Calculated properties

Compound	Space group	System	Theory	Remark	Result	measured
orthorhombic cadmium titanium oxide	Pnma	-	r2SCAN meta-GGA	-	average volume per atom 11.1 Å³ per atom	CdTiO3 (Pna21): volume 11.03 Å³/atom (diffraction)
Au3BiTe4	I4/mmm	-	PET-MAD-S 1.6 (machine-learned potential)	-	lowest zone-centre optic mode frequency (negative when imaginary) -29.31 cm^-1	-
VWS3Se	R3m	-	rMS-RPBEl	doubtful: it includes the strain energy of another functional's geometry	formation energy from the elements -0.69 eV per atom	-
uranium diantimonide (USb2)	P4/nmm	+1.5% uniaxial strain along [110]	DFT (PBEsol)	-	cell parameter a 4.283 Å; lattice parameter c 8.475 Å; mass density 10.29 g/cm^3; ⟨dNN⟩ 3.043 Å; smallest first-neighbour distance of uranium 3.063 Å; longest U–X distance (X = first-shell neighbor) 3.214 Å	unstrained USb2 (P4/nmm): a = 4.283, c = 8.758 Å; unstrained USb2 (tetragonal, P4/nmm): density 10.04 g/cm³
C5N4	R3c	+2% biaxial strain in the (11-20) plane	HSE12	-	absorption edge at α = 10 μm⁻¹ 8.380 eV; reflectance (589 nm) 5.714 %; refractive index at 589 nm 1.628; k (589 nm) 0.000; refractive index at 193 nm 1.860; k (193 nm) 0.000	-
ordered SnS0.5Se1.5	P3m1	-	r2SCAN-L	doubtful: it includes the strain energy of another functional's geometry	formation energy from the elements -0.15 eV per atom	-
Y4C3	I-43d	at 1.5 GPa	DFT (PBEsol)	-	absorption edge at α = 10 μm⁻¹ 1.267 eV; reflectance (589 nm) 47.55 %; refractive index at 589 nm 3.854; k (589 nm) 2.415; refractive index at 193 nm 1.962; k (193 nm) 1.923	-
Ge3Sn3Si2	Cm	+0.5% biaxial strain in the (001) plane	r2SCAN meta-GGA	-	average volume per atom 26.4 Å³ per atom	-
P13C2	R-3m	-	HSE06 hybrid DFT	-	calculated bandgap 0.00 eV	-
Y3PdIn5	P-62m	-0.75% uniaxial strain along [1-100]	AM05	-	DOS within ~0.2 eV of EF 0.320 states/eV per atom	-
La4PdAg3	Pmm2	-1.5% biaxial strain in the (001) plane	r2SCAN+SOC	-	DOS within ~0.2 eV of EF 0.867 states/eV per atom	-
DyPo	R-3m	-	HSE06 hybrid DFT	-	magnetic moment per atom 0.00 μ_B/atom	-
CdZn4Se3Te2	Cm	+1.6% biaxial strain in the (001) plane	HSE06 hybrid DFT	-	calculated minimum direct band gap 1.647 eV; strain energy Es 3.278 meV/atom; average in-plane stress (tensile positive) 1.227 GPa	-
Hg2Cd4S3Se3	P3m1	at 2 GPa	optB86b-vdW	doubtful: the gap is so narrow that the bands may be crossed or inverted	calculated minimum direct band gap 0.025 eV	-
TiRu6Si5	Cmmm	-0.5% uniaxial strain along [010]	DFT (PBEsol)	-	DOS within ~0.4 eV of EF 0.201 states/eV per atom; strain energy Es 0.297 meV/atom; uniaxial normal stress (compression negative) -1.488 GPa	-
copper germanium selenide (Cu2GeSe3)	Cc	-	HSE06 hybrid DFT	-	calculated bandgap 0.43 eV	band gap 0.81 eV (300 K, optical absorption edge)
Lu3ScO6	R-3	-	DFT (PBEsol)	-	harmonic mean of the directional hole effective masses 1.526 m₀	-
VSiP	P4/nmm	-	SCAN	-	formation energy from the elements -0.51 eV per atom	-
PuAl3	Pm-3m	-	DFT-LDA	-	formation energy from the elements -0.37 eV per atom	PuAl3 (9-layer polytype, R-3m): formation enthalpy -180.7 kJ/mol (solution calorimetry)
Se2S	P21	-	DFT-LDA	doubtful: it relaxed to a cell whose proportions differ from the given one's by over 8%	average volume per atom 22.6 Å³ per atom	-
Cs2MnF6	P-3m1	+1% biaxial strain in the (0001) plane	DFT-LDA	-	highest spin moment of any atom 2.634 Bohr magnetons; strain energy Es 0.504 meV/atom; average in-plane stress (tensile positive) 0.664 GPa	-
SrNi2Ga2	Fddd	-	HSE06 hybrid DFT	-	calculated bandgap 0.00 eV	-
Zr3TiSb4	P-6m2	P-6m2 order with 50% unlike pairs	r2SCAN meta-GGA	-	DOS within ~0.4 eV of EF 0.557 states/eV per atom; energy relative to the P3m1 ordering -0.001 meV/atom	-
CuPbOS	P4/nmm	-	DFT-LDA	doubtful: the average over energy may be far from the value at the Fermi level itself, and can even change the other way	DOS within ~0.2 eV of EF 0.457 states/eV per atom	-
C2H6N10O2	P-1	-2% biaxial strain in the (001) plane	r2SCAN+D3(BJ)	-	calculated bandgap 3.52 eV	-
Zr2Ti2Si3GeTe4	Cc	-	PET-MAD-S 1.6 (machine-learned potential)	doubtful: it relaxed to a cell whose proportions differ from the given one's by over 8%	formation energy from the elements -0.78 eV per atom	-
CeNiAlGa3	Cmcm	-	DFT (PBEsol)	-	mass density 7.119 g/cm^3; ⟨dNN⟩ 2.528 Å; cell parameter a 4.086 Å; lattice constant b 15.40 Å; lattice parameter c 6.451 Å; first-shell ⟨d⟩ at the Ga site 2.803 Å	-
HfZr2Zn3	I4/mmm	I4/mmm order with 56% unlike pairs	r2SCAN meta-GGA	-	calculated bandgap 0.00 eV	-
C14H10N4Se4	P-1	at 1 GPa	HISS	-	calculated bandgap 0.00 eV	-
ZrPt3Se5Te3	P3m1	-	PET-OMAD-S (machine-learned potential)	doubtful: it includes the strain energy of another functional's geometry	formation energy from the elements -0.51 eV per atom	-
Ag3Cu5	P2/m	-1.5% biaxial strain in the (001) plane	EAM (force field)	-	average volume per atom 14.2 Å³ per atom	-
LuCo	Cmcm	-	DFT-LDA	-	calculated bandgap 0.00 eV	-